Calculated properties

PET-OMat-S (machine-learned potential) predicts that Zr2Co (I4/mcm) has a lowest optical phonon at the zone centre (negative if imaginary) of 97.19 cm⁻¹.

r2SCAN meta-GGA gives Cd2Sc3InO8 (R-3m) ((0001) biaxial strain, ε_∥ = -3.6%, ε_⊥ = 0) (remark: without LO-TO splitting) a highest zone-center phonon frequency of 692 cm-1.

DFT (PBEsol) gives B1 AgCl a mean electronic relative permittivity of 5.523, a long-wavelength refractive index (mean over directions) of 2.350 and a birefringence (extraordinary less ordinary index) of 0.000. In experiments on it, the electronic permittivity is 4 (table mostly at 300 K) and the refractive index is 2.0965 (at 500 nm, 297.05 K).

LAK gives Mn2FeNi (Pmm2) a volume of 10.7 Å³/atom.

r2SCAN meta-GGA gives MgHg2Zn3S6 (P3m1) a density of 5.093 g/cm³, a mean distance to the nearest neighbour of 2.388 Å, a lattice constant a of 3.950 Å, a lattice constant c of 19.65 Å and a mean distance from the S site to its 4 nearest neighbours of 2.435 Å.

WC gives Mo2CSi (Pmm2) a formation energy of -0.07 eV/atom.

r2SCAN meta-GGA predicts that CaRuPb2O6 (R-3) (remark: without LO-TO splitting) has a highest zone-center phonon frequency of 690 cm-1.

HSE06+BSE gives N2H8AtCl (F-43m) (pressurized to 6 GPa) a refractive index at 589 nm with excitons of 2.031.

DFT (PBEsol) gives In2Ga2AlN5 (Imm2) a bulk modulus of 164 GPa.

HSE06 hybrid DFT predicts that Co2Sn2Ge (P-3m1) (on the lattice of Co2Al2Ge) (remark: without LO-TO splitting) has a highest zone-center phonon frequency of 348 cm-1.

HSE03 gives GaAl3P2Bi2 (R3m) (biaxially strained by -0.75% in the (0001) plane) a volume of 25.6 Å³/atom.

SG4 predicts that Sc2Au3Zn (P-3m1) has a formation energy of -0.67 eV/atom.

HISS gives Ba2BiNbO6 (R-3) (biaxially strained by -2% in the (0001) plane) a calculated band gap of 3.56 eV. In experiments on Ba2BiNbO6 (double perovskite, R-3), the band gap is 2.8 eV (film, 300 K, UV-vis-NIR absorption).

r2SCAN meta-GGA gives SrMg4InPd2 (Immm) a density of 4.654 g/cm³, a mean distance to the nearest neighbour of 2.793 Å, a lattice constant a of 4.192 Å, a lattice constant b of 8.112 Å, a lattice constant c of 10.76 Å and a mean distance from Mg to its 2 nearest neighbours of 2.736 Å.

optB88-vdW predicts that Cd3ZnSeTe3 (R3m) (-0.75% biaxial strain in the (10-10) plane) has a volume of 33.1 Å³/atom.

DFT (PBEsol) predicts that Ag2ZnGeS2Te2 (Fmm2) has a volume of 25.0 Å³/atom.

DFT (PBEsol) gives TiTaNb6 (Amm2) (remark: without LO-TO splitting) a highest zone-center phonon frequency of 227 cm-1.

DD-RSH-CAM gives CsAgBr2 (R-3m) a calculated smallest direct gap of 5.283 eV.

RPA@r2SCAN gives LiAlS2 (P-4m2) a formation energy of -1.60 eV/atom.

r2SCAN+D3(BJ) predicts that Mo2ReSSe5 (Cm) (biaxially strained by -2.4% in the (001) plane) has a lattice constant a of 5.535 Å, a lattice constant b of 9.558 Å, a lattice constant c of 6.786 Å, a density of 7.727 g/cm³, a mean distance to the nearest neighbour of 2.447 Å and a shortest distance from S to its first shell of neighbours of 2.355 Å.

r2SCAN meta-GGA gives B2PSb (R3m) (pressurized to 8 GPa) a lattice constant a of 3.403 Å, a lattice constant c of 16.79 Å, a density of 5.160 g/cm³, a mean distance to the nearest neighbour of 1.998 Å, a shortest distance from B to its first shell of neighbours of 1.897 Å and a longest distance from B to its first shell of neighbours of 2.249 Å.

r2SCAN+D3(BJ)-ATM predicts that Cs2O8IBr (I-4m2) ((001) biaxial strain, ε_∥ = +1.5%, ε_⊥ = 0) (remark: without LO-TO splitting) has a highest zone-center phonon frequency of 890 cm-1.

DFT (PBEsol) predicts that Hf2ZrN (Immm) (using the Hf2TiN cell parameters) has a phonon-limited resistivity at 300 K of 28.7 μΩ cm.

DFT-LDA gives Hg2Ag3 (C2/m) a volume of 17.8 Å³/atom.

vdW-DF3-opt1 predicts that TlSe-type InGaTe2 (biaxially strained by +2% in the (110) plane) (remark: without LO-TO splitting) has a highest zone-center phonon frequency of 212 cm-1.

DFT (PBEsol) predicts that CsKTe (F-43m) has a formation energy of -0.99 eV/atom.

SevenNet-0 (machine-learned potential) gives HfSc3Ir2 (Fmm2) (remark: without LO-TO splitting) a highest zone-center phonon frequency of 164 cm-1.

PET-OMat-S (machine-learned potential) predicts that BaRu2Cd (R-3m) has a shear modulus (Hill average) of 14.50 GPa, a Young's modulus (Hill average) of 40.44 GPa, an elastic constant C11 of 132.6 GPa, an elastic constant C12 of 118.0 GPa, an elastic constant C13 of 9.42 GPa and an elastic constant C33 of 91.52 GPa.

HSE06 hybrid DFT predicts that ZrVS3Se (P3m1) has a largest spin moment on one atom of 1.255 μB.

HSE06 hybrid DFT predicts that CuTi2As3 (P-4m2) has a formation energy of -0.63 eV/atom.

HSE06+D3(BJ) gives Ga2Se3S2 (Cm) a mean electron effective mass of 0.22 m_e.

DFT (PBEsol) predicts that InAl2N3 (P-3m1) has a volume of 9.7 Å³/atom.